Simulation summary

Task: estimate the rev-vdW-DF2 result for GeF2 (P42/mnm, tetragonal).
Answer: volume per atom 15.8 Å^3/atom
Experimentally, GeF2 (P212121) has a volume of 16.73 Å³/atom (diffraction).

Task: estimate the GFN1-xTB (tight binding) result for Ti3SnO8 (C2/m, monoclinic) ((001) biaxial strain, ε = -1.2%).
Answer: volume per atom 9.0 Å^3/atom

Q: What does PBE+D3 give for Si3C2Ge (Imm2)?
A: The volume per atom is 13.2 Å^3/atom.

Task: estimate the PET-OMat-S (machine-learned potential) result for NbVN2 (P-6, hexagonal) ((0001) biaxial strain, ε = -1.5%).
Answer: volume per atom 9.7 Å^3/atom

Q: What does LAK give for AlSnTe2 (P4/mmm, tetragonal)?
A: The volume per atom is 30.6 Å^3/atom.

Task: estimate the PBE result for wurtzite ZnO (P63mc, hexagonal) (under uniaxial strain of +2% in the [11-20] direction).
Answer: volume per atom 12.5 Å^3/atom
In experiments on unstrained ZnO (P63mc), the volume is 11.90 Å³/atom (293 K, diffraction).

Q: What does PET-OMat-S (machine-learned potential) give for β′-NbRu (at p = 5 GPa)?
A: The volume per atom is 15.8 Å^3/atom.
Measurements on NbRu (P4/mmm) at ambient pressure find a volume of 15.88 Å³/atom (diffraction).

Task: estimate the PET-OMat-S+D3(BJ) (machine-learned potential) result for hexagonal ZnIn2S4 (P63mc, hexagonal).
Answer: volume per atom 22.7 Å^3/atom
As measured, it has a volume of 22.63 Å³/atom (diffraction).

Task: estimate the PBE result for MgZn4O5 (R3m, rhombohedral) ((0001) biaxial strain, ε = +3%).
Answer: volume per atom 12.8 Å^3/atom

Q: What does LDA+U give for α-LiAlO2?
A: The volume per atom is 7.8 Å^3/atom.
In the lab, LiAlO2 (P41212) shows a volume of 10.52 Å³/atom (diffraction).

Task: estimate the MACE-MPA-0+D3(BJ) (machine-learned potential) result for GeSiO4 (Imm2, orthorhombic).
Answer: volume per atom 19.0 Å^3/atom

Task: estimate the WC result for cubic BaTiO3 (Pm-3m, cubic).
Answer: volume per atom 12.6 Å^3/atom
When it is measured, the volume is 13.14 Å³/atom (298 K, diffraction).

Q: What does SCAN give for rock-salt ZnTe (Fm-3m, cubic)?
A: The volume per atom is 22.9 Å^3/atom.
In the lab, ZnTe (F-43m) shows a volume of 28.22 Å³/atom (diffraction).

Task: estimate the PET-OMAD-S (machine-learned potential) result for InSbPAs (Pmm2, orthorhombic) ((010) biaxial strain, ε = -0.75%).
Answer: volume per atom 22.0 Å^3/atom

Q: What does PBEsol give for NbWSi4 (Amm2)?
A: The volume per atom is 14.1 Å^3/atom.

Task: estimate the PBEsol result for W2MoSi6 (C222, orthorhombic) (at p = 16 GPa).
Answer: volume per atom 12.5 Å^3/atom

Task: estimate the PBEsol result for TiNi (P-6m2, hexagonal).
Answer: volume per atom 13.1 Å^3/atom
Measurements on TiNi (P21/m) find a volume of 13.73 Å³/atom (diffraction).

Q: What does PET-OMat-S (machine-learned potential) give for Na4ZrCO6 (C2)?
A: The volume per atom is 14.7 Å^3/atom.

Task: estimate the r2SCAN result for TiOsP (P-62m, hexagonal).
Answer: volume per atom 13.9 Å^3/atom

Task: estimate the MACE-MPA-0 (machine-learned potential) result for Si2CO6 (C2) (+2.4% uniaxial strain along [010]).
Answer: volume per atom 10.8 Å^3/atom

Task: estimate the GFN1-xTB (tight binding) result for In5P3As2 (I-4m2, tetragonal) (under uniaxial strain of -0.5% in the [100] direction).
Answer: volume per atom 27.1 Å^3/atom

Q: What does PET-OMat-S+D3(BJ) (machine-learned potential) give for cubic SrF2 (Fm-3m, cubic) ((001) biaxial strain, ε = -0.75%)?
A: The volume per atom is 16.3 Å^3/atom.
In the lab, unstrained SrF2 (Fm-3m) shows a volume of 15.54 Å³/atom (diffraction).

Q: What does GFN1-xTB (tight binding) give for wurtzite InP?
A: The volume per atom is 26.7 Å^3/atom.
Experimentally, InP (F-43m) has a volume of 25.41 Å³/atom (diffraction).

Task: estimate the PBE result for ZnAl2SiO6 (P-6m2, hexagonal) (at p = 3 GPa).
Answer: volume per atom 10.2 Å^3/atom